At the BLYP level, Mn2NiMg3 intermetallic [P4/mmm] shows a total magnetic moment per atom of 1.05 Bohr magnetons per atom.
At the PBEsol level, Fe1 Mn4 N2 Sn2 V1 [I4/mmm] (keeping the Mn4VFeGe2N2 lattice) (remark: doubtful) shows a total magnetic moment per atom of 0.36 Bohr magnetons per atom.
At the PBEsol level, L10 FePt [P4/mmm] (+1.5% shear strain between [110] and [001]) shows a total magnetic moment per atom of 1.60 Bohr magnetons per atom. Experiment gives unstrained FePt (P4/mmm) a net moment of 1.7 μB/atom.
According to HSEsol, CrSCl [Pmmn] (+1% biaxial strain in the (001) plane) has a total magnetic moment per atom of 1.00 Bohr magnetons per atom.
According to LDA, Ni2Cu4Al intermetallic [R3m] ((0001) in-plane biaxial strain of -2.4%) has a total magnetic moment per atom of 0.02 Bohr magnetons per atom.
At the r²SCAN level, gadolinium tantalum sulfide (GdTaS4) [C2/c] shows a total magnetic moment per atom of 1.17 Bohr magnetons per atom.
At the WC level, VIrSi [P-62m] shows a total magnetic moment per atom of 0.39 Bohr magnetons per atom.
At the PBEsol level, YCo5 [P6/mmm] shows a total magnetic moment per atom of 1.14 Bohr magnetons per atom. In the lab, it shows a saturation moment per atom of 1.39 μB (CaCu5 type, 4.2 K).
According to vdW-DF-cx, AlB2-type CrB2 ((0001) in-plane biaxial strain of +3%) has a total magnetic moment per atom of 0.10 Bohr magnetons per atom.
According to PBEsol+SOC, Mn2FeSi [F-43m] (remark: doubtful) has a total magnetic moment per atom of 0.51 Bohr magnetons per atom.
At the r²SCAN level, Mn2Ag3Al [P4mm] shows a total magnetic moment per atom of 1.31 Bohr magnetons per atom.
According to PBEsol+SOC, cesium uranium fluoride (CsUF6) [R-3] has a total magnetic moment per atom of 0.10 Bohr magnetons per atom.